CuFeCrO3 (P-3, no. 147) / r2SCAN+U / maximum on-site magnetic moment: 3.92 Bohr magnetons / magnetization: 0.16 T / abs(P(EF)): 36 %
BaCoGaN2 (P21) / DFT (r2SCAN) / maximum on-site magnetic moment: 1.57 Bohr magnetons / magnetization: 0.00 T / lowest energy among non-FM spin configurations, referenced to FM: -29 meV per magnetic atom
Fe2CuGe (P4/mmm, no. 123) / DFT (r2SCAN) / maximum on-site magnetic moment: 2.80 Bohr magnetons / magnetization: 0.00 T / abs(P(EF)): 0.00 % / lowest energy among non-FM spin configurations, referenced to FM: -15 meV per magnetic atom
Co2In2ZrTeO10 (P2_1, no. 4) / r2SCAN+U+rVV10 / maximum on-site magnetic moment: 2.59 Bohr magnetons / magnetization: 0.00 T / lowest energy among non-FM spin configurations, referenced to FM: -7.6 meV per magnetic atom
Ti3Ta3Mn6Ge5Si (Amm2, no. 38) / DFT (r2SCAN) / maximum on-site magnetic moment: 3.21 Bohr magnetons / magnetization: 0.71 T / abs(P(EF)): 1 % / lowest energy among non-FM spin configurations, referenced to FM: 51 meV per magnetic atom
Co2ZrSe3 (P2_1/m, no. 11) / r2SCAN+rVV10 / maximum on-site magnetic moment: 1.97 Bohr magnetons / magnetization: 0.00 T / abs(P(EF)): 0.00 % / lowest energy among non-FM spin configurations, referenced to FM: -55 meV per magnetic atom
Y2Fe3CoSi4 (P4/nmm, no. 129) / DFT (r2SCAN) (remark: the magnetic order is undecided) / maximum on-site magnetic moment: 2.60 Bohr magnetons / magnetization: 0.57 T / abs(P(EF)): 1 % / lowest energy among non-FM spin configurations, referenced to FM: 2 meV per magnetic atom
MnInGaAlO6 (P3m1, no. 156) / DFT (r2SCAN) / maximum on-site magnetic moment: 2.95 Bohr magnetons / magnetization: 0.00 T / lowest energy among non-FM spin configurations, referenced to FM: -150 meV per magnetic atom
KFeO2 (Pbca) / r2SCAN+U / maximum on-site magnetic moment: 3.68 Bohr magnetons / magnetization: 0.00 T / lowest energy among non-FM spin configurations, referenced to FM: -312 meV per magnetic atom [measured: ordered moment 3.91 μB (for Fe)]
Mn4SiTe2 (I4/mmm) / r2SCAN+rVV10 / maximum on-site magnetic moment: 3.95 Bohr magnetons / magnetization: 0.00 T
TiV2S7 (P-1, no. 2) / r2SCAN+rVV10 (remark: the magnetic order is undecided) / maximum on-site magnetic moment: 1.21 Bohr magnetons / magnetization: 0.13 T / abs(P(EF)): 98 % / lowest energy among non-FM spin configurations, referenced to FM: 0.0 meV per magnetic atom
IrV2O5 (P1, no. 1) / r2SCAN+U / maximum on-site magnetic moment: 1.53 Bohr magnetons / magnetization: 0.55 T / lowest energy among non-FM spin configurations, referenced to FM: 13 meV per magnetic atom
V7Mn5C4 (P4/mmm) / DFT (r2SCAN) / maximum on-site magnetic moment: 2.62 Bohr magnetons / magnetization: 0.51 T / abs(P(EF)): 33 %
MgMnTe2 (P3m1, no. 156) / r2SCAN+rVV10 / maximum on-site magnetic moment: 4.37 Bohr magnetons / magnetization: 0.00 T / lowest energy among non-FM spin configurations, referenced to FM: -62 meV per magnetic atom
Cu2MnTiO6 (P2/m, no. 10) / r2SCAN+U / maximum on-site magnetic moment: 2.56 Bohr magnetons / magnetization: 0.00 T / lowest energy among non-FM spin configurations, referenced to FM: -21 meV per magnetic atom
CaCo3C (Pm-3m, no. 221) / DFT (r2SCAN) / maximum on-site magnetic moment: 1.29 Bohr magnetons / magnetization: 0.00 T / abs(P(EF)): 0.00 % / lowest energy among non-FM spin configurations, referenced to FM: -29 meV per magnetic atom
V2MoO5 (P2_1/c, no. 14) / r2SCAN+U (remark: the magnetic order is undecided) / maximum on-site magnetic moment: 1.53 Bohr magnetons / magnetization: 0.82 T / abs(P(EF)): 100 % / lowest energy among non-FM spin configurations, referenced to FM: 0.0 meV per magnetic atom
CuNiF6 (P-1, no. 2) / r2SCAN+U (remark: the magnetic order is undecided) / maximum on-site magnetic moment: 1.15 Bohr magnetons / magnetization: 0.00 T / lowest energy among non-FM spin configurations, referenced to FM: -62 meV per magnetic atom
Mg3V2O5 (R-3m, no. 166) / r2SCAN+U / maximum on-site magnetic moment: 2.18 Bohr magnetons / magnetization: 0.00 T / lowest energy among non-FM spin configurations, referenced to FM: -266 meV per magnetic atom
Mn3Rh4Ge (R-3m, no. 166) / DFT (r2SCAN) / maximum on-site magnetic moment: 3.80 Bohr magnetons / magnetization: 0.00 T / abs(P(EF)): 0.00 % / lowest energy among non-FM spin configurations, referenced to FM: -143 meV per magnetic atom
SrCrCoPdP3 (Pc, no. 7) / DFT (r2SCAN) / maximum on-site magnetic moment: 2.42 Bohr magnetons / magnetization: 0.00 T / abs(P(EF)): 0.00 %
Mg2Mn (P4/nmm) / DFT (r2SCAN) / maximum on-site magnetic moment: 3.81 Bohr magnetons / magnetization: 0.00 T / abs(P(EF)): 0.00 % / lowest energy among non-FM spin configurations, referenced to FM: -56.4 meV per magnetic atom
Ba2MnTaO6 (I4/mmm, no. 139) / r2SCAN+U / maximum on-site magnetic moment: 3.34 Bohr magnetons / magnetization: 0.00 T / lowest energy among non-FM spin configurations, referenced to FM: -9 meV per magnetic atom
AgZrO3 (Im-3) / DFT (r2SCAN) (remark: the magnetic order is undecided) / maximum on-site magnetic moment: 0.30 Bohr magnetons / magnetization: 0.09 T / abs(P(EF)): 100 % / lowest energy among non-FM spin configurations, referenced to FM: 3 meV per magnetic atom